Computed values

[DFT (LDA)] wurtzite GaN: theoretical direct gap Eg,dir = 1.948 eV [measured: band gap 3.39 eV (wurtzite, 298 K)]
[DFT (LDA)] La₄Y₂O₉ [C2/m]: theoretical direct gap Eg,dir = 3.907 eV
[r2SCAN+rVV10] ordered Sb₂Se₀.₅Te₂.₅ [C2/m], two-dimensional structure, 1L nanosheet: theoretical direct gap Eg,dir = 0.996 eV
[HSE06@PBE] α-LiGaO₂ (11-20) [R-3m], 8.7 Å slab: theoretical direct gap Eg,dir = 4.411 eV [measured: bulk LiGaO2 (orthorhombic, Pna21): band gap 5.6 eV]
[DFT-PBE] SiGeO4 [P21], (100) surface, 13.2 Å film: theoretical direct gap Eg,dir = 1.142 eV
[PBE0@PBE] Li₄NH, (001)-cut slab, approximately 10 Å thick, with Ag on the outermost Li sites: theoretical direct gap Eg,dir = 2.863 eV
[DFT (LDA)] Li₂PdH₄ (1 0 1) [I4/mmm], 7.4 Å slab: theoretical direct gap Eg,dir = 1.977 eV
[HSE06@PBE] MgSnO₂ (0 1 0) [P2₁/m], 7.1 Å slab: theoretical direct gap Eg,dir = 2.740 eV
[HSEsol] InGaAlAs₃ [P3m1]: theoretical direct gap Eg,dir = 0.914 eV
[PBE+D4] InGaS3 [R32], (10-10) surface, 7.4 Å film: theoretical direct gap Eg,dir = 1.304 eV [measured: bulk InGaS3 (P61): band gap 2.73 eV (imaging spectroscopic ellipsometry)]
[RPBE] β-Ga₂O₃ (1 0 0), 18.2 Å slab: theoretical direct gap Eg,dir = 2.213 eV [measured: bulk Ga2O3 (β, C2/m): smallest direct gap 4.9 eV (ARPES)]
[PBE0@PBE] OsSbSe [P21/c]: theoretical direct gap Eg,dir = 2.664 eV
[DFT-HSE06] alpha-GeSe [Pnma], sheet, 2 layers: theoretical direct gap Eg,dir = 1.478 eV [measured: GeSe (Pnma): smallest direct gap 1.52 eV (nanostructure, 4 layers, diffuse reflectance)]
[DFT-PBEsol] β-MoSi₂ (remark: doubtful: the gap is so narrow that the bands may be crossed or inverted): theoretical direct gap Eg,dir = 0.519 eV
[LAK] ordered MoSe₁.₇₅S₀.₂₅ [R3m]: theoretical direct gap Eg,dir = 1.558 eV
[DFT-PBEsol] BiP [R3m] (remark: doubtful: the gap is so narrow that the bands may be crossed or inverted): theoretical direct gap Eg,dir = 0.238 eV